- WMoSe4 (space group P-6m2, No. 187), v_Se[0] defect (next to 3 Mo), 24-atom supercell, referenced to the pure elements: LDA (remark: doubtful: it includes the strain energy of another functional's geometry) defect formation energy 3.19 eV
- Al7Te10 (space group R32), Zn substituting for Al (site 3 of 3), 1 in 14: PBEsol unit-cell edge length a 14.41 Å, cell length c 17.78 Å, average bond length at the dopant site (4 nearest neighbors) 2.609 Å, change in cell volume per atom -0.267 %
- Na2LiGaAs2 (space group Cmce), (110) surface, 13.9 Å film: PBEsol theoretical electronic band gap 0.68 eV
- SnSeS, sheet: PBEsol theoretical electronic band gap 1.07 eV
- beta-cristobalite silica (110) surface (space group I-42d, No. 122), 8.9 Å thick: PBE0@PBE ionization potential (IP) 9.97 eV; vs experiment: SiO2 (amorphous): ionisation energy 9.4 eV
- TaVH (010) surface (space group Cm, No. 8), 6.4 Å thick: WC (remark: doubtful: it includes the strain energy of another functional's geometry) E_surf 3.07 J m⁻²
- CoNiSi4 (space group P4/mmm, No. 123): PET-OMAD-S (machine-learned potential) cell volume per atom 12.7 A^3/atom
- cubic perovskite barium zirconate, Hf_Zr defect, substitution level 1/8: PBEsol theoretical largest energy gap near the Fermi level 3.205 eV, theoretical E_gap (HOMO-LUMO) 3.205 eV; vs experiment: undoped BaZrO3 (Pm-3m): band gap 5.1 eV (powder, UV-vis diffuse reflectance)
- BaCaTiRuO6 (space group Pmmm, No. 47): r²SCAN enthalpy of formation -2.68 eV/atom
- 4H-silicon carbide (10-10) surface, H-terminated 5.3 Å slab: PBE electron affinity χ 1.95 eV
- WSeTe, sheet: HSE06 theoretical largest energy gap near the Fermi level 1.958 eV, theoretical E_gap (HOMO-LUMO) 1.958 eV
- PdSeS (010) surface (space group Pca2_1, No. 29), 17.6 Å thick: HSE06 electron affinity χ 4.33 eV
- FeAl2F9 (space group P-3m1), Sn substituting for Al, 16.7% Sn: r²SCAN net spin magnetization integrated over the cell 14 μB, maximum spin magnetic moment on a single atom 4.164 μB
- GeBi2Te4 (space group R-3m, No. 166), sheet, 2-layer slab: LDA electron affinity χ 4.45 eV
- SiGe (space group P3m1), neutral Cu interstitial, 32-atom cell, Ge-rich: MS2 (remark: doubtful: it includes the strain energy of another functional's geometry) defect formation energy 1.85 eV
- Ga2SeS (space group P-6m2, No. 187), Br_S defect, Br doping level: 12.5%: r²SCAN (remark: doubtful: the moment doesn't fit the electron count, so bands are partly filled on this k-mesh) theoretical largest energy gap near the Fermi level 0.472 eV, theoretical E_gap (HOMO-LUMO) 0.000 eV
- Ta2TiC3 (space group Immm), (001) surface, 9.4 Å film: PBE E_surf 3.65 J m⁻²
- Ti5NbC3N3 (space group Cm), Se substituting for N (next to 2 Nb and 4 Ti), 11.1% Se: optB88-vdW density of states within about 0.4 eV of the Fermi energy 0.359 states/eV per atom
- TiPtSe3Te, sheet: LDA theoretical electronic band gap 0.00 eV
- TiNbC2 (11-20) surface (space group R-3m, No. 166), 4.6 Å thick: PBEsol density of states within about 0.2 eV of the Fermi energy 0.532 states/eV per atom
- ε-gallium selenide, sheet, 3-layer slab: r2SCAN+D3(BJ) theoretical electronic band gap 1.71 eV; vs experiment: GaSe (monolayer, P-6m2): band gap 3.5 eV (monolayer, film, scanning tunnelling spectroscopy)
- Ni2Cu3, (001) film, thickness ≈ 13 Å, indexed as {110} in the underlying cubic cell, Pt substituted for the outermost Ni: PBEsol density of states within about 0.2 eV of the Fermi energy 0.921 states/eV per atom
- B3 calcium sulfide, As_S defect, substitution level 1/16: MACE-MPA-0 (machine-learned potential) substitutional energy 2.41 eV
- Ti2Ga (10-10) surface (space group P6_3/mmc, No. 194), 3.9 Å thick: PET-MAD-S 1.6 (machine-learned potential) E_surf 2.27 J m⁻²